First-principles data

| formula | symmetry | case | functional | remark | result | observed |
|---|---|---|---|---|---|---|
| Bi2 O6 S1 (1 0 -1) | C2/c, No. 15 | - | r2SCAN+rVV10 | - | surface energy 0.62 J/m^2 | - |
| As4 Si1 Te7 | P-3m1, No. 164 | - | rev-vdW-DF2 | with spin-orbit coupling | energy relative to competing phases 41 meV per atom | - |
| Fe3Pt2 | I4/mmm | (105) surface | r2SCAN meta-GGA | - | vacuum work function 4.76 eV | - |
| CaC2O2N2 | R3c | - | r2SCAN meta-GGA | - | net spin moment 0.00 μB/atom | - |
| Si1 Sn3 Zr5 | P6_3/mcm, No. 193 | - | r2SCAN meta-GGA | - | shear modulus 79 GPa; tensile modulus 193 GPa | - |
| Sr5Bi2Te2Se6 | P-3m1 | - | HSE06 hybrid DFT | - | calculated direct band gap 1.25 eV | - |
| Pd3 Th1 (1 1 1) | Pm-3m, No. 221 | - | r2SCAN meta-GGA | - | surface energy 1.10 J/m^2 | - |
| Co2 Ga3 Mn1 (1 1 1) | P4/mmm, No. 123 | - | r2SCAN meta-GGA | - | vacuum work function 4.50 eV | - |
| AuScS2 | R-3m | - | r2SCAN meta-GGA | - | net spin moment 0.00 μB/atom | - |
| As4 Ca3 In2 | Pnnm, No. 58 | - | r2SCAN+rVV10 | - | shear modulus 33 GPa; tensile modulus 83 GPa | - |
| N5 Ta4 | I4/m, No. 87 | - | r2SCAN meta-GGA | - | shear strain at peak stress 30 %; ideal shear strength on the (001) plane along the a axis 27.9 GPa | - |
| O6 Sn1 Ti2 (10-11) | P-31m, No. 162 | - | r2SCAN+U+rVV10 | - | surface energy 1.20 J/m^2 | - |
| B1 Fe1 Mn1 (0 1 1) | C2/m, No. 12 | - | r2SCAN meta-GGA | - | surface energy 2.44 J/m^2 | - |
| As2 Sb4 Se3 | C2/m, No. 12 | - | optB86b-vdW | - | formation energy -0.09 eV per atom | - |
| Ga2 Si1 Te1 | I-42d, No. 122 | - | r2SCAN meta-GGA | - | B0 57 GPa | - |
| Be1 Ge2 N4 Zn1 | I-4, No. 82 | - | AFQMC on cohesion (with the RPA's size correction) | - | AFQMC cohesive energy 4.58 eV per atom; correlation share of E_coh 45.8 % | - |
| Bi3 Cu1 Zr5 | P6_3/mcm, No. 193 | - | r2SCAN meta-GGA | - | volume per atom 21.9 Å^3/atom | volume 22.81 Å³/atom (293 K, diffraction) |
| cubic Laves phase ScCo2 | - | - | r2SCAN meta-GGA | - | theoretical density 6.59 g/cm^3; energy relative to competing phases -49 meV per atom; cohesive energy Ec 4.77 eV per atom; DOS(EF) 0.99 per eV per atom | - |
| Cu1 In1 Mg2 S4 | I-42m, No. 121 | - | HSE06 hybrid DFT | - | calculated direct band gap 2.44 eV; calculated band-gap energy (incl. SOC) 2.43 eV | - |
| YAP (yttrium monoaluminate) | - | - | G0W0 with the Bethe-Salpeter equation (from r2SCAN) | - | calculated G0W0+BSE optical gap 7.71 eV; G0W0-BSE energy of the first direct exciton 7.71 eV; calculated electron–hole binding energy counted in the optical gap E_opt 0.66 eV | - |
| Al1 Hf2 Nb1 | Cmcm, No. 63 | - | r2SCAN+DMFT at 600 K with a fixed double counting, paramagnetic | - | calculated paramagnetic-phase band gap from dynamical mean-field theory 0.0 eV; DMFT quasiparticle mass enhancement m*/mb 1.05; DMFT electronic specific heat coefficient per formula unit 6.3 mJ/(mol K²); maximum DMFT instantaneous local moment √⟨m_z²⟩ 1.71 μ_B; largest long-lived local moment of the paramagnet along a single axis from dynamical mean-field theory 0.13 μ_B | - |
| As5 Co1 Ti10 | I422, No. 97 | - | r2SCAN meta-GGA | - | shear modulus 80 GPa; tensile modulus 204 GPa | - |
| Li4Ni3Sn3Nb2O16 | Cm | - | r2SCAN+U | - | volume per atom 11.0 Å^3/atom | - |
| Pb3Fe2F12 | P-1 | - | r2SCAN+U | - | volume per atom 14.1 Å^3/atom | - |